Calculated properties

## lanthanum iron oxide (LaFeO₃) (R3̄c)
HSEsol results
largest on-site spin moment: 4.235 Bohr magnetons
observed: LaFeO3 (orthorhombic perovskite, Pnma): ordered moment 4.6 μB (for Fe)

## Lu₃Si₇ (Cmmm)
r2SCAN meta-GGA results
ρ: 6.846 g/cm3
average nearest-neighbor distance ⟨dNN⟩: 2.646 angstrom
lattice constant a: 3.767 angstrom
lattice parameter b: 24.42 angstrom
lattice constant c: 3.805 angstrom
⟨d⟩ from the Si site to its 12 NNs: 2.981 angstrom

## PtHfSr₂O₆ (C2/m), at 10 GPa
SOGGA results
remark: doubtful
me*: 0.48 mₑ

## copper silver sulfide (AgCuS) (Ima2)
rev-vdW-DF2 results
calculated VBM–CBM gap: 0.45 eV
observed: AgCuS (room-temperature orthorhombic (beta), Cmc21): band gap 0.9 eV (optical diffuse reflectance)

## Cr₄SrSe₈ (R3̄m), spins ferromagnetic
HSE06 hybrid DFT results
largest on-site spin moment: 3.132 Bohr magnetons

## neptunium disilicide (NpSi₂) (C2/c), +4.5% biaxial strain in the (001) plane
SCAN+rVV10 results
electronic DOS in a window of about ±0.4 eV centered on the Fermi energy: 1.902 states/eV per atom
largest on-site spin moment: 4.000 Bohr magnetons

## KAlTe2 (Immm)
r2SCAN meta-GGA results
relative energy E_rel (reference: C2/c structure): 52.64 meV atom⁻¹

## Co₈Ru (I4/mmm)
DFT (PBEsol) results
volume: 10.8 A^3/atom